Simulation summary

GGA-PBEsol run on cubic IrSi (iridium monosilicide) (space group F-43m, no. 216), at 12 GPa finished: atomic volume = 17.4 A^3/atom [experiment: IrSi (Pnma) at ambient pressure: volume 13.99 Å³/atom (diffraction)]
WC run on kotulskite (PdTe) (space group P63/mmc) finished: softest optical mode frequency at q = 0 (negative if unstable) = 76.71 cm^-1
r²SCAN run on monoclinic InCu7O4 (indium copper oxide) (space group C2/m, no. 12), +1.5% biaxial strain in the (001) plane finished: a-axis length = 6.479 Å, unit-cell parameter b = 6.088 Å, c = 8.836 Å, ρ = 6.029 g/cm3, mean NN distance = 1.892 Å, min. O–1NN distance = 1.827 Å
GGA-PBEsol run on orthorhombic ordered Zr0.5Hf0.5S2 (space group Cmmm, no. 65) finished: ΔHf = -1.48 eV atom⁻¹
optB88-vdW run on monoclinic NaFeSn2O6 (sodium iron tin oxide) (space group C2/c, no. 15) (remark: not the ground state; doubtful) finished: orientationally averaged effective hole mass (harmonic average) = 1.804 mₑ
DFT-LDA run on hexagonal ordered ScGa0.5Al0.5O3 (space group P-6m2, no. 187), -2% biaxial strain in the (0001) plane finished: atomic volume = 10.2 A^3/atom
GGA-PBEsol run on orthorhombic LiAgF2 (lithium silver fluoride) (space group Pmn21, no. 31) finished: average electron effective mass = 0.72 mₑ
GGA-PBE run on monoclinic ordered Sn0.25Ge0.5Si0.25O2 (space group C2, no. 5) (remark: without LO-TO splitting) finished: highest phonon wavenumber at q = 0 (without LO–TO splitting) = 1015 cm^-1
PET-MAD-S 1.6 (machine-learned potential) run on ZnSnSb2 (space group I-42d), +1.6% uniaxial strain along [001], other dimensions held (remark: without LO-TO splitting) finished: highest phonon wavenumber at q = 0 (without LO–TO splitting) = 199 cm^-1
DFT-LDA run on orthorhombic KIn2Cl3 (potassium indium chloride) (space group Immm, no. 71) finished: computed lowest direct band-gap energy E_dir = 1.911 eV
r²SCAN+D4 run on trigonal Te (space group P3121), -4.5% uniaxial strain along [1-100] (remark: without LO-TO splitting) finished: highest phonon wavenumber at q = 0 (without LO–TO splitting) = 140 cm^-1 [experiment: unstrained Te (trigonal, P3121): highest zone-centre phonon 140 cm⁻¹ (300 K, Raman scattering)]
DFT-LDA run on cubic VB (vanadium monoboride) (space group Fm-3m, no. 225) finished: atomic volume = 9.3 A^3/atom [experiment: VB (Cmcm): volume 9.16 Å³/atom (295 K, diffraction)]